ordered CoNiSi0.5Ge0.5 (P-6m2)
functional: PET-OMat-S (machine-learned potential)
arithmetic mean of the Voigt and Reuss shear moduli: 63.59 GPa
isotropic Young's modulus in the Voigt–Reuss–Hill (VRH) scheme: 172.6 GPa
elastic constant C11: 311.2 GPa
elastic constant C12: 219.5 GPa
elastic constant C13: 108.3 GPa
elastic constant C33: 325.4 GPa

ordered Zr0.5Ti0.5Se2 (I-4m2)
functional: LDA
average volume per atom: 23 Å³/atom
expt.: Zr0.5Ti0.5Se2 (P2/m): volume = 23.13 Å³/atom (diffraction)

Se1 Te5 Zn6 (P3m1), uniaxial ε_[1-100] = +2%, ε_⊥ = 0
functional: PBEsol
mean NN distance: 2.594 angstrom
shortest bond length from Te to its first coordination sphere: 2.626 angstrom
largest Te–ligand distance in the first coordination shell: 2.647 angstrom

VReTe4 (P-6m2), at 3 GPa
functional: rVV10
cell length a: 3.619 angstrom
unit-cell edge length c: 13.15 angstrom
volumetric mass density: 8.323 g/cc
mean NN distance: 2.715 angstrom
average nearest-neighbor distance at the 6-coordinate V site: 2.710 angstrom

Al1 In2 Sb3 (I-4m2), (001)-plane biaxial strain: +1%, cell clamped out of plane
functional: PBEsol
lowest optical phonon frequency at Γ (imaginary shown as negative): 40.24 cm-1

ordered In0.5Al0.5N (P3m1)
functional: PBEsol
E_form: -0.7 eV per atom

C1 Nb1 Si1 Ta1 (R3m)
functional: PBE
remark: doubtful: it includes the strain energy of another functional's geometry
E_form: -0.4 eV per atom

Al1 Ga2 P2 Sb1 (P3m1)
functional: PBE+D3(BJ)
E_form: -0.3 eV per atom